Computed values

When BaBrI (Pnma) is measured, the band gap is 5.58 eV (measured exciton peak). BaBrI in P3m1, #156 was studied in PBE0@PBE, where its computed band gap equals 5.66 eV.
NaIn3 intermetallic in Pm-3m, #221 was studied in DFT-PBEsol, where its formation energy per atom equals -0.10 eV atom⁻¹.
In experiments on InN (P63mc), the bulk modulus is 126 GPa (powder). Within DFT-PBE, wurtzite indium(III) nitride is found to have a bulk modulus K of 121 GPa.
Sn2SeTe in R-3m, #166 was studied in DFT-PBE, where its lattice parameter a equals 4.409 Å, its length of lattice vector c equals 43.08 Å, its density equals 6.098 g/cm³, its mean NN distance equals 3.098 Å, its distance from tin to the closest atom in its first coordination shell equals 3.047 Å and its longest center-to-vertex distance in the Sn coordination polyhedron equals 3.183 Å.
RbMn4F13 (rubidium manganese fluoride) in I-4, #82 was studied in PBE+U, where its formation energy per atom equals -2.71 eV atom⁻¹.
Zn2Cd4SeTe5 in Pmm2, #25 (+0.8% (010) biaxial strain) was studied in PBE0@PBE, where its computed lowest direct band-gap energy E_dir equals 2.031 eV.
Within LAK, Sn2Se3S in R-3m, #166 (remark: doubtful: it includes the strain energy of another functional's geometry) is found to have a formation energy per atom of -0.37 eV atom⁻¹.
Within DFT-PBE, AuSbPBr in P3m1, #156 (under an applied pressure of 2 GPa) is found to have a lattice parameter a of 3.753 Å, a length of lattice vector c of 22.26 Å, a density of 7.882 g/cm³, a mean NN distance of 2.735 Å and an average P-site bond length (6 nearest neighbors) of 2.638 Å.
Eu3Ru6Al2 intermetallic in Im-3m, #229 was studied in PBE+U, where its lattice parameter a equals 9.336 Å.
Within MACE-MPA-0+D3(BJ) (machine-learned potential), GaAl3O6 (gallium aluminum oxide) in Cm, #8 is found to have an atomic volume of 9.5 A^3/atom.
hexagonal close-packed zinc metal (+2% [0001] uniaxial strain, lateral dimensions fixed) was studied in DFT-PBEsol (remark: doubtful), where its avg. Fermi velocity vF equals 14.51 10⁵ m/s and its E_strain equals 2.834 meV per atom.
As measured, unstrained H2CdO2 (P-3m1) has a highest zone-centre phonon of 3607 cm⁻¹ (powder, infrared absorption). H2CdO2 in P-3m1, #164 (biaxially strained by -2.4% in the (0001) plane, cell otherwise fixed) was studied in DFT (LDA) (remark: without LO-TO splitting), where its maximum zone-center phonon frequency (no LO-TO splitting) equals 3505 cm⁻¹.
Within SevenNet-0 (machine-learned potential), NaKO (sodium potassium oxide) in F-43m, #216 is found to have a formation energy per atom of -1.07 eV atom⁻¹.
Within DFT-PBEsol, CoAgZn2 in P4/mmm is found to have an avg. Fermi velocity vF of 4.782 10⁵ m/s.
MoZr2TiSi8 (molybdenum zirconium titanium silicide) in Amm2, #38 (with the lattice vectors of HfZr2TiSi8) was studied in DFT-r2SCAN, where its density of states within about 0.4 eV of the Fermi energy equals 0.433 states/eV per atom.
As measured, unstrained Mo3TlTe3 (P63/m) has a volume of 25.20 Å³/atom (diffraction). Within SevenNet-l3i5 (machine-learned potential), Mo3TlTe3 (molybdenum thallium telluride) in P6_3/m, #176 (-1.5% (10-10) biaxial strain) is found to have an atomic volume of 26.8 A^3/atom.
Within DFT-PBE, Ca2FeSbO6 in P2_1/m, #11 (remark: not the ground state) is found to have a lattice parameter a of 5.507 Å, a b lattice parameter of 7.769 Å, a length of lattice vector c of 5.666 Å, a density of 4.847 g/cm³, a mean NN distance of 2.071 Å and a lattice angle β of the conventional cell of 90.37 deg.
Within PET-MAD-S 1.6+D3(BJ) (machine-learned potential), Rb2CaH2Cl2 in P4/mmm, #123 is found to have an atomic volume of 29.1 A^3/atom.
Within DFT-PBEsol, Mg5S3Se2 in R3m, #160 is found to have a formation energy per atom of -1.32 eV atom⁻¹.
Within r2SCAN+rVV10, PbAl2HfO6 (lead aluminum hafnium oxide) in R32, #155 is found to have a me* of 0.95 mₑ.
Within PET-MAD-S 1.6 (machine-learned potential), Sc5Al2N7 (scandium aluminum nitride) in R-3m, #166 (+1% uniaxial deformation along [0001]) is found to have an E_strain of 1.398 meV per atom and a σ (uniaxial, tension positive) of 4.399 GPa.
Pb3SnI8 (lead tin iodide) in P3m1, #156 was studied in optB88-vdW, where its harmonic average of the effective mass of holes over crystal directions equals 0.937 mₑ.
Within optB88-vdW, Li5NCl2 in R-3m, #166 (+1.5% uniaxial deformation along [1-100]) is found to have an atomic volume of 14.1 A^3/atom.
Within DFT-PBEsol, Sc2TaNbO8 (scandium tantalum niobium oxide) in C2, #5 is found to have a formation energy per atom of -3.21 eV atom⁻¹.
Within DFT-PBE, LaCo2GeSi in I4mm, #107 (-2.25% (110) biaxial strain) is found to have a density of states within about 0.2 eV of the Fermi energy of 0.897 states/eV per atom, an E_strain of 12.29 meV per atom and a mean biaxial stress (tension positive) of -4.854 GPa.
Within DFT (LDA), CdSnBr6 (cadmium tin bromide) in R3, #146 is found to have a harmonic average of the effective mass of holes over crystal directions of 1.125 mₑ.
Within PET-OMAD-S+D3(BJ) (machine-learned potential), BiSb3Se4Te2 in R3m, #160 is found to have an atomic volume of 26.8 A^3/atom.
Experimentally, GeSe (Pnma) has a formation enthalpy of -50.3 kJ/mol (298.15 K, fluorine combustion calorimetry). germanium monoselenide in Ibam, #72 was studied in vdW-DF-cx, where its formation energy per atom equals -0.18 eV atom⁻¹.
Ni6BAs2 in P-62m, #189 was studied in DFT-PBEsol, where its atomic volume equals 10.7 A^3/atom.
Measurements on Nb2O5 (C2/c) find a volume of 11.91 Å³/atom (diffraction). niobia in I4/mmm, #139 was studied in DFT-PBE, where its atomic volume equals 19.3 A^3/atom.
In experiments on unstrained TiO2 (anatase, I41/amd), the electron mass is 1 m_e (single crystal). titania-II (-1% uniaxial deformation along [010]) was studied in GFN1-xTB (tight binding) (remark: doubtful), where its me* equals 3.79 mₑ.
Ti2PdNiSi4 (titanium palladium nickel silicide) in Pm, #6 was studied in PET-OMat-S (machine-learned potential), where its bulk modulus K equals 143 GPa.